First-principles data

At the HSE06 hybrid DFT level, Ga2SiO5 (space group Pnma) shows a computed minimum direct band gap of 5.50 eV, a computed Eg (with SOC) of 5.41 eV, a density of 4.55 g/cm3 and an energy relative to competing phases of 19 meV/atom. At the HSE06 hybrid DFT level, CuAl5Te4S4 (space group P1) shows a computed minimum direct band gap of 2.84 eV and a computed Eg (with SOC) of 2.70 eV. At the HSE06 hybrid DFT level, AlTaO4 (space group Cmmm) shows a computed minimum direct band gap of 3.49 eV and a computed Eg (with SOC) of 3.50 eV. At the HSE06 hybrid DFT level, Bi6Zn2Te4Se2S5 (space group P3m1) shows a computed minimum direct band gap of 0.26 eV and a computed Eg (with SOC) of 0.06 eV. According to HSE06 hybrid DFT, clinopyroxene ZnSiO3 (space group C2/c) has a computed minimum direct band gap of 5.69 eV. At the r2SCAN meta-GGA level, Ca2ZrO4 (space group Pmc21) shows a computed minimum direct band gap of 3.68 eV. According to HSE06 hybrid DFT, MoO2Cl2 (space group Fmm2) has a computed minimum direct band gap of 3.36 eV and a computed Eg (with SOC) of 3.26 eV. According to HSE06 hybrid DFT, La2ThSiTe3 (space group P212121) has a computed minimum direct band gap of 0.44 eV. According to HSE06 hybrid DFT, AlN has a computed minimum direct band gap of 5.60 eV. Experiment gives it a band gap of 6.2 eV (adamantine, 300 K). According to HSE06 hybrid DFT, CaSnN2 (space group R-3m) has a computed minimum direct band gap of 2.90 eV and a computed Eg (with SOC) of 2.84 eV. In experiments on it, the band gap is 2.3 eV (UV-vis diffuse reflectance). According to HSE06 hybrid DFT, marcasite-type OsAs2 has a computed minimum direct band gap of 1.59 eV and a computed Eg (with SOC) of 1.21 eV. As measured, it has a band gap of 0.9 eV (C18). According to HSE06 hybrid DFT, ThB2O5 (space group P21/c) has a computed minimum direct band gap of 6.69 eV, a computed Eg (with SOC) of 6.65 eV, a density of 6.90 g/cm3 and an energy relative to competing phases of 25 meV/atom. Experiment gives ThB2O5 (monoclinic, C2/m) a density of 5.502 g/cm³ (calculated from lattice constants, X-ray). At the r2SCAN+rVV10 level, Nb4KrF22 (space group P-1) shows a computed minimum direct band gap of 4.20 eV. According to r2SCAN+rVV10, InSbS3 (space group R-3) has a computed minimum direct band gap of 1.50 eV. According to r2SCAN meta-GGA, LiCuO2 (space group Pnnm) has a computed minimum direct band gap of 1.14 eV. At the HSE06 hybrid DFT level, zinc blende BAs shows a computed minimum direct band gap of 4.11 eV and a computed Eg (with SOC) of 1.76 eV. In the lab, it shows a smallest direct gap of 4.12 eV (zinc blende, 300 K, spectroscopic ellipsometry) and a band gap of 1.8 eV (approximate value). According to HSE06 hybrid DFT, K2HfO3 (space group P63/mcm) has a computed minimum direct band gap of 5.79 eV. According to HSE06 hybrid DFT, pyrite-type MgO2 has a computed minimum direct band gap of 6.51 eV. Measurements on MgO2 (Pa-3) find an optical gap of 4.41 eV (nanostructure, UV-Vis absorption). According to HSE06 hybrid DFT, Rh2Th2O7 (space group Fd-3m) has a computed minimum direct band gap of 3.24 eV and a computed Eg (with SOC) of 2.76 eV. According to HSE06 hybrid DFT, ZnSn3O7 (space group P-1) has a computed minimum direct band gap of 2.98 eV, a computed Eg (with SOC) of 2.94 eV, a density of 6.78 g/cm3 and an energy relative to competing phases of 50 meV/atom. At the HSE06 hybrid DFT level, α-Al4SiC4 shows a computed minimum direct band gap of 2.23 eV. In the lab, it shows a smallest direct gap of 3.2 eV (hexagonal wurtzite-type Al4SiC4, phase modulated spectroscopic ellipsometry). According to HSE06 hybrid DFT, Zn2PtO4 (space group Cm) has a computed minimum direct band gap of 2.96 eV. At the HSE06 hybrid DFT level, Lu2Te3 (space group C2/m) shows a computed minimum direct band gap of 2.10 eV and a computed Eg (with SOC) of 1.11 eV. According to HSE06 hybrid DFT, MgGa2TeSe3 (space group P1) has a computed minimum direct band gap of 2.63 eV and a computed Eg (with SOC) of 2.49 eV.